Calculated properties

When the Pt-Pd-Al compound Pt$_2$PdAl in No. 69 is calculated with HSE, the calculated band gap is 0.00 eV.
We ran HISS on ordered Sc$_{0.8}$Ga$_{0.2}$N in No. 71 and found that its calculated band gap is 2.07 eV.
We ran rSCAN on zinc-blende SnC and found that its calculated band gap is 1.01 eV.
When the La-Ag-Ga compound LaAg$_3$Ga in No. 8 is calculated with BEEF-vdW, the calculated band gap is 0.00 eV.
We ran DFT-LDA on titanium oxide (Ti$_6$O) in No. 162 (under uniaxial strain of +3.6% in the [0001] direction) and found that its calculated band gap is 0.00 eV.
When titanium selenide (Ti$_3$Se$_2$) in No. 139 is calculated with PBEsol+DMFT, the calculated band gap is 0.00 eV.
When Be$_2$Hg$_2$STe$_3$ in No. 25 (-3% biaxial strain in (001), no Poisson relaxation) is calculated with GW (G₀W₀@PBE), the calculated band gap is 0.70 eV.
When rubidium lithium aluminum fluoride (Rb$_2$LiAlF$_6$) in No. 164 ((11$\bar{2}$0) plane strained biaxially by -1%) is calculated with HSE, the calculated band gap is 9.22 eV.
When barium lanthanum fluoride (BaLaF$_5$) in No. 15 is calculated with GGA-PBEsol, the calculated band gap is 6.77 eV.
When HgTe in F-43m is calculated with MN12-SX, the calculated band gap is 0.00 eV. In the lab, it shows a band gap of 0.0 eV (300 K).
When SrZnSi3 in I4mm is calculated with r²SCAN, the calculated band gap is 0.00 eV.
We ran HSE on titanium tantalum vanadium germanide (Ti$_2$TaVGe$_2$) in No. 115 and found that its calculated band gap is 0.00 eV.
When Ti2TaNbCu8 in No. 12 (+1% biaxial strain in the (010) plane) is calculated with HSE, the calculated band gap is 0.00 eV.
We ran HISS+SOC on the Mg-Au-In compound Mg$_2$AuIn in No. 123 and found that its calculated band gap is 0.00 eV.
We ran rVV10 on the Zr-Ag-Cu compound Zr$_2$AgCu in No. 99 and found that its calculated band gap is 0.00 eV.
We ran SCAN0 on CsInZrF6 in C2 and found that its calculated band gap is 5.76 eV.
We ran HSEsol on ordered In$_{0.2}$Al$_{0.8}$N in No. 44 and found that its calculated band gap is 3.37 eV. As measured, In0.2Al0.8N (alloy, P63mc) has a band gap of 4.24 eV (film, along c, 300 K, spectroscopic ellipsometry).
We ran HSE on Rb$_5$KSOTe in No. 99 and found that its calculated band gap is 1.75 eV.
When vanadium bismuth oxide (VBiO$_5$) in No. 15 ((001) plane strained biaxially by +1.5%) is calculated with HSE, the calculated band gap is 2.15 eV.
We ran rSCAN on zirconium lead oxide (ZrPbO$_4$) in No. 119 and found that its calculated band gap is 2.00 eV.
When yttrium scandium oxide (YScO$_3$) in No. 74 (at a pressure of 15 GPa) is calculated with GGA-PBEsol, the calculated band gap is 3.82 eV. Experimentally, YScO3 (phase not stated) has a band gap of 5.8 eV (film, co-sputtered on Ge).
We ran r²SCAN on rubidium mercury bismuth bromide (RbHgBiBr$_6$) in No. 149 and found that its calculated band gap is 2.83 eV.
When the Rh-Cu-Al compound Rh$_2$CuAl$_9$ in No. 164 is calculated with DFT-LDA, the calculated band gap is 0.00 eV.
When zirconium niobium boride (Zr$_2$NbB$_6$) in No. 191 is calculated with HSE, the calculated band gap is 0.00 eV.